Computed values

Formula & Symmetry & System & Theory & Remark & Result & lab value \\
\hline
tetragonal Nb3Se2 & I4/mmm, #139 & - & rev-vdW-DF2 & - & density of states within about 0.2 eV of the Fermi level 0.426 states/eV per atom & - \\
rhombohedral HfSe6TaZr & R3, #146 & - & TPSS & - & density of states within about 0.2 eV of the Fermi level 0.405 states/eV per atom & - \\
tetragonal Al3PtRu2 & P4/mmm, #123 & at 20 GPa & WC & - & density of states within about 0.2 eV of the Fermi level 0.441 states/eV per atom & - \\
RuAlCo & Pmm2 & - & DFT (LDA) & not the ground state & density of states within about 0.2 eV of the Fermi level 0.706 states/eV per atom; spin polarisation near the Fermi level 4.65 %; largest spin moment on one atom 0.958 μB & - \\
tetragonal Au3SbSr4 & I4/mmm, #139 & -2% biaxial strain parallel to (001) & DFT (r2SCAN) & - & density of states within about 0.2 eV of the Fermi level 0.541 states/eV per atom; energy relative to the unstrained cell 5.753 meV/atom; mean in-plane stress, positive in tension -1.617 GPa & - \\
tetragonal AgCu2Zn & P4/mmm, #123 & - & DFT-PBEsol & - & density of states within about 0.2 eV of the Fermi level 0.292 states/eV per atom; mean Fermi velocity 10.12 10⁵ m/s; shear modulus (Hill average) 42.84 GPa; Young's modulus (Hill average) 116.5 GPa; elastic constant C11 168.7 GPa; elastic constant C12 116.9 GPa & - \\
Fe3GaCd2 & P4/mmm & - & DFT-PBEsol & - & density of states within about 0.2 eV of the Fermi level 0.871 states/eV per atom; spin polarisation near the Fermi level -53.78 %; largest spin moment on one atom 2.559 μB; magnetocrystalline anisotropy (positive for an easy axis) -0.003 meV/atom; magnetocrystalline anisotropy per volume (positive for an easy axis) -0.032 MJ/m³; orbital moment of the most magnetic element 0.074 μB & - \\
tetragonal AgBaCuSb2 & P4/nmm, #129 & - & MS0 & - & density of states within about 0.2 eV of the Fermi level 0.353 states/eV per atom & - \\
L12 Fe3Ga & Pm-3m & -0.75% uniaxial strain along [111] & r2SCAN+rVV10 & - & density of states within about 0.2 eV of the Fermi level 0.385 states/eV per atom; mean Fermi velocity 3.534 10⁵ m/s; spin polarisation near the Fermi level -47.86 %; largest spin moment on one atom 2.532 μB; energy relative to the unstrained cell 0.715 meV/atom; uniaxial stress, positive in tension -2.488 GPa & unstrained Fe3Ga (Fm-3m): ordered moment = 1.5 μB (for Fe, 298 K, site A) \\
rhombohedral AsGa2N & R3m, #160 & +1.6% (0001) biaxial strain, out-of-plane dimension fixed & DFT (LDA) & - & density of states within about 0.2 eV of the Fermi level 0.128 states/eV per atom; energy relative to the unstrained cell 5.934 meV/atom; mean in-plane stress, positive in tension 3.449 GPa & - \\
Hf6NO & R-3 & - & hybrid DFT (HSE06) & - & density of states within about 0.2 eV of the Fermi level 0.298 states/eV per atom & - \\
tetragonal CuIr3 & I4/mmm, #139 & - & rMS-RPBEl & - & density of states within about 0.2 eV of the Fermi level 0.946 states/eV per atom; mean Fermi velocity 4.120 10⁵ m/s & - \\
hexagonal AsC2Mn4Ni & P-6m2, #187 & +0.8% biaxial strain parallel to (11-20) & HISS & - & density of states within about 0.2 eV of the Fermi level 0.355 states/eV per atom; spin polarisation near the Fermi level -29.23 %; largest spin moment on one atom 3.096 μB & - \\
trigonal GaGeSb & P-3m1, #164 & - & DFT (r2SCAN) & - & density of states within about 0.2 eV of the Fermi level 0.052 states/eV per atom & - \\
ZrTe & P-6m2 & -1.2% uniaxial strain along [11-20] & LAK & - & density of states within about 0.2 eV of the Fermi level 0.132 states/eV per atom & - \\
tetragonal As2CaCo2 & I4/mmm, #139 & - & DFT-PBEsol & - & density of states within about 0.2 eV of the Fermi level 0.567 states/eV per atom; spin polarisation near the Fermi level 22.92 %; largest spin moment on one atom 0.596 μB; magnetocrystalline anisotropy (positive for an easy axis) 0.017 meV/atom; magnetocrystalline anisotropy per volume (positive for an easy axis) 0.170 MJ/m³; orbital moment of the most magnetic element 0.033 μB & ordered moment = 0.37 μB (for Co, 10 K, saturation magnetisation) \\
MgGa2Te4 & I422 & at 6 GPa & r2SCAN+D3(BJ) & - & density of states within about 0.2 eV of the Fermi level 0.060 states/eV per atom & - \\
MoPt2-type Ni2V & - & - & DFT-PBEsol & - & density of states within about 0.2 eV of the Fermi level 0.849 states/eV per atom; mean Fermi velocity 3.507 10⁵ m/s & - \\
orthorhombic NbSiV2 & Ama2, #40 & - & DFT-PBEsol & - & density of states within about 0.2 eV of the Fermi level 1.351 states/eV per atom; shear modulus (Hill average) 66.74 GPa; Young's modulus (Hill average) 180.2 GPa; Poisson's ratio (Hill average) 0.350; longitudinal speed of sound in a polycrystal 6.578 km/s; transverse speed of sound in a polycrystal 3.160 km/s & - \\
Ta3MoC4 & I4/mmm & - & DFT-PBEsol & - & density of states within about 0.2 eV of the Fermi level 0.400 states/eV per atom; shear modulus (Hill average) 216.6 GPa; Young's modulus (Hill average) 537.9 GPa; elastic constant C11 767.1 GPa; elastic constant C12 141.9 GPa; elastic constant C13 134.7 GPa & - \\
MgPt4PdSb & P4/mmm & +1.5% biaxial strain in the (001) plane, other dimensions held & v2-sregTM & - & density of states within about 0.2 eV of the Fermi level 0.388 states/eV per atom & - \\
orthorhombic TeZr2 & Cmcm, #63 & +1.5% biaxial strain parallel to (010) & HSEsol+SOC & - & density of states within about 0.2 eV of the Fermi level 0.430 states/eV per atom & - \\
YGe2 & I4/mmm & - & DFT (LDA) & - & density of states within about 0.2 eV of the Fermi level 0.655 states/eV per atom; mean Fermi velocity 5.062 10⁵ m/s & - \\
CaLaIn4 & F-43m & - & r2SCAN+SOC & - & density of states within about 0.2 eV of the Fermi level 0.645 states/eV per atom & - \\
orthorhombic Ag3NiO6 & Cmmm, #65 & - & DFT-PBEsol & - & density of states within about 0.2 eV of the Fermi level 0.745 states/eV per atom & - \\
hexagonal Ir2Te & P63/mmc, #194 & - & DFT-PBEsol & - & density of states within about 0.2 eV of the Fermi level 0.979 states/eV per atom; shear modulus (Hill average) 61.71 GPa; Young's modulus (Hill average) 168.4 GPa; elastic constant C11 283.1 GPa; elastic constant C12 179.8 GPa; elastic constant C13 165.4 GPa & - \\
rhombohedral Ba2CuPt & R3m, #160 & -1.5% biaxial strain parallel to (0001) & hybrid DFT (HSE06) & - & density of states within about 0.2 eV of the Fermi level 0.770 states/eV per atom; mean Fermi velocity 3.762 10⁵ m/s; energy relative to the unstrained cell 4.229 meV/atom; mean in-plane stress, positive in tension -1.173 GPa & - \\
hexagonal FeS & P63/mmc, #194 & - & DFT (LDA) & - & density of states within about 0.2 eV of the Fermi level 1.040 states/eV per atom & - \\
cubic SeZn & Fm-3m, #225 & - & DFT (LDA) & - & density of states within about 0.2 eV of the Fermi level 0.371 states/eV per atom; mean Fermi velocity 4.971 10⁵ m/s & - \\
tetragonal OsSn2 & I4/mcm, #140 & +3% [100] uniaxial strain, lateral dimensions fixed & DFT (r2SCAN) & - & density of states within about 0.2 eV of the Fermi level 0.797 states/eV per atom; energy relative to the unstrained cell 13.87 meV/atom; uniaxial stress, positive in tension 7.010 GPa & - \\
monoclinic Ge2PbSnTi4 & P2/m, #10 & - & r2SCAN+SOC & - & density of states within about 0.2 eV of the Fermi level 0.564 states/eV per atom & - \\
orthorhombic InV5 & Cmmm, #65 & - & HISS+SOC & - & density of states within about 0.2 eV of the Fermi level 0.469 states/eV per atom & - \\